Computed values

Crystal, Space group, System, Theory, Result, experiment
Ag2Y2CdTe5, R3m, -, PBE, theoretical least direct gap 1.27 eV, -
K7Si3C32F21, P1, -, r²SCAN+rVV10, formation energy -1.56 eV/atom, -
tetragonal LiYO2, I41/amd, -, TASK, theoretical excess of the least direct gap over the band gap in TASK 0.04 eV, -
NaMn4O8, P42/m, element: Na, r²SCAN+U, "mean binding energy of the Na 3.19 eV; mean voltage for removing all the Na 3.19 V; swelling with the Na, against the emptied crystal 3.4 %; energy above rivals with all the Na removed 8 meV per atom; largest strain on taking out all its Na 1.7 %", -
MgAl2Se4, P3m1, -, HSEsol, theoretical band gap 0.33 eV, -
cubic CoSe2, Pa-3, -, PBE, density 7.19 g/cm³; energy above competing phases 36 meV/atom; cohesive energy 3.70 eV/atom; states at Fermi level 0.45 per eV per atom, density = 7.1618 g/cm³ (300 K)
allabogdanite (Fe2P), -, -, r2SCAN, density 7.12 g/cm³; energy above competing phases 7 meV/atom; cohesive energy 4.56 eV/atom; states at Fermi level 0.23 per eV per atom, density = 6.86 g/cm³ (allabogdanite)
TiTaOs2, P4/mmm, -, PBE, formation energy -0.48 eV/atom, -
Ti2NbN2, Immm, -, r2SCAN, density 6.17 g/cm³; energy above competing phases 60 meV/atom; cohesive energy 6.57 eV/atom; states at Fermi level 0.52 per eV per atom, -
MnF4, I41md, -, r²SCAN+U, net magnetic moment 0.60 μB/atom, -
Sc2Ni2Pb, Cmmm, -, r2SCAN, bulk modulus 93 GPa, -
CaEu4Br4F6, I4/mmm, -, HSE06, band gap by HSE06 3.23 eV, -
BaPbBr4, P21/m, -, r²SCAN+rVV10, volume 31.9 Å³/atom, -
KTaWN4, I-4, -, HSE06, theoretical band gap 2.82 eV, -
Ta3Nb4V, Im-3m, -, r2SCAN, largest atomic moment 1.75 μB; magnetisation 0.00 T; size of the spin polarisation at Fermi level 0.0 %; lead of parallel spins over the best other order -64 meV per magnetic atom, -
Cr3GaH, Pm-3m, -, PBEsol, density 7.47 g/cm³; states at Fermi level 0.86 per eV per atom, -
clinobarylite (BaBe2Si2O7), -, -, HSE06, theoretical band gap 7.64 eV, -
I, P-1, -, r²SCAN+D3, volume 43.7 Å³/atom, I (Cmce): volume = 42.63 Å³/atom (diffraction)
LaAuAs, P63/mmc, -, PBE, density 9.40 g/cm³; energy above competing phases 78 meV/atom; cohesive energy 4.39 eV/atom; states at Fermi level 1.01 per eV per atom, -
V(OH)2, P-3m1, -, HSE06+D3, volume 8.0 Å³/atom, -
V3AlC, Pm-3m, -, r2SCAN, net magnetic moment 0.41 μB/atom, -
CoCrO4H2, P-3m1, -, r²SCAN+rVV10, density 4.64 g/cm³; energy above competing phases 21 meV/atom; cohesive energy 4.71 eV/atom, -
CsCaSb, P4/nmm, -, HSE06, theoretical band gap 2.24 eV, -
kesterite-type Cu2ZnSiTe4, -, -, r2SCAN, volume 26.6 Å³/atom, -
Sc3Ge, Pm-3m, -, PBE, net magnetic moment 0.48 μB/atom, -
CoThI6, R-3, -, r²SCAN+U+rVV10, volume 38.5 Å³/atom, -
Ra2ThTiO6, Fm-3m, -, r2SCAN, density 8.64 g/cm³; energy above competing phases 67 meV/atom; cohesive energy 6.48 eV/atom, -
ZnFe2TcO6, R32, -, r2SCAN, net magnetic moment 0.00 μB/atom, -
RbCr2SbO6, Cmcm, -, r²SCAN+U, theoretical band gap 3.51 eV, -
Li2CuF4, Cmce, -, r2SCAN, net magnetic moment 0.00 μB/atom, -
Mn4As2Se, Cmcm, -, r2SCAN, net magnetic moment 0.00 μB/atom, -
CaZn2P2, P-3m1, -, r2SCAN, density 4.07 g/cm³, -